| crystal | space group | case | method | volume [Å³ per atom] | experimental value |
|---|---|---|---|---|---|
| γ-CMo | P6̄m2 | +0.5% [0001] uniaxial strain | LDA | 10.0 | - |
| In₃Mg | Pm3̄m | - | MACE-MPA-0 (machine-learned potential) | 25.1 | - |
| Zn4SnSiO8 | C2/m | - | PBEsol | 10.7 | - |
| rhombohedral BaO₃Ti | R3m | -1.2% [11̄00] uniaxial strain | SevenNet-l3i5 (machine-learned potential) | 13.5 | unstrained BaO3Ti (R3m): volume 12.83 Å³/atom (diffraction) |
| CoNi₂PtRu₄ | P4/mmm | - | PBEsol | 12.5 | - |
| S₃SeW₂ | P3̄m1 | - | GFN1-xTB (tight binding) | 17.5 | - |
| MoP | P-6m2 | - | SCAN | 14.3 | volume 14.35 Å³/atom (diffraction) |
| LiNi2Sn | Fm-3m | +1% biaxial strain in the (110) plane | PBE | 13.7 | unstrained LiNi2Sn (Fm-3m): volume 13.25 Å³/atom (diffraction) |
| CdS | P6₃/mmc | -1% [112̄0] uniaxial strain | PBEsol | 20.0 | unstrained CdS (F-43m): volume 24.81 Å³/atom (diffraction) |
| MnCoPtNi | Pmm2 | - | SevenNet-0 (machine-learned potential) | 12.2 | - |
| AuCuPt₄Sn₂ | Amm2 | - | r2SCAN | 16.5 | - |
| AlInO₃ | P6₃/mmc | - | PET-MAD-S 1.6 (machine-learned potential) | 10.9 | - |